{"compound": "TaIr₃", "space_group": "I4/mmm, no. 139", "measured": "TaIr3 (Pm-3m): volume 14.70 Å³/atom (diffraction)", "method": "MACE-MPA-0 (machine-learned potential)", "mean atomic volume [Å3/atom]": 15.1}